Calculated properties

SrAuO2 (space group C2/m), temperature: 300, carriers: electrons, doping: 19 / r²SCAN's bands with HSE06's correction to the gap (with spin-orbit coupling) / computed band gap with spin-orbit coupling: 2.83 eV
RbMn6O12 (space group P-1) / HSE06 hybrid DFT / computed band gap with spin-orbit coupling: 1.47 eV
BaSr3Ti4O12 (space group P4/mmm, tetragonal) / HSE06 hybrid DFT / computed band gap with spin-orbit coupling: 3.30 eV / density: 5.42 g/cm³ / energy above competing phases: 4 meV/atom; vs measured: Ba0.25Sr0.75TiO3 (alloy, Pm-3m): band gap 3.4 eV (film, UV-vis spectrophotometry)
BaSr3Zr4O12 (space group P4/mmm, tetragonal) / r²SCANh / computed band gap with spin-orbit coupling: 4.64 eV / density: 5.55 g/cm³ / energy above competing phases: 37 meV/atom
Mg30FeNbO32 (space group P4/mmm, tetragonal) / r²SCAN+U / computed band gap with spin-orbit coupling: 1.37 eV
Bi2WO6 (space group Aea2), gap: HSE06, wavelength: 589, thickness: 500 / HSE06 (with r²SCAN's spin-orbit coupling added) / computed band gap with spin-orbit coupling: 3.27 eV / computed excess of the least direct gap over the band gap with spin-orbit coupling: 0.01 eV
Tl2P2S6 (space group Immm, orthorhombic), temperature: 600, carriers: holes, doping: 19 / r²SCAN's bands with HSE06's correction to the gap (with spin-orbit coupling) / computed band gap with spin-orbit coupling: 2.63 eV
Be4Te3Se (space group P-4m2), temperature: 300, carriers: electrons, doping: 19 / r²SCAN's bands with HSE06's correction to the gap (with spin-orbit coupling) / computed band gap with spin-orbit coupling: 2.33 eV
K4NaNb5O15 (space group Pm, monoclinic) / r²SCANh / computed band gap with spin-orbit coupling: 3.25 eV / density: 4.59 g/cm³ / energy above competing phases: 6 meV/atom
CuAlTe2 (space group I-42d, tetragonal), temperature: 600, carriers: electrons, doping: 19 / r²SCAN's bands with HSE06+D3's correction to the gap (with spin-orbit coupling) / computed band gap with spin-orbit coupling: 2.12 eV; vs measured: CuAlTe2 (chalcopyrite, I-42d): band gap 2.06 eV (300 K)
sulvanite-type Cu3VTe4 (space group P-43m, cubic), temperature: 600, carriers: electrons, doping: 19 / r²SCAN's bands with HSE06's correction to the gap (with spin-orbit coupling) / computed band gap with spin-orbit coupling: 1.02 eV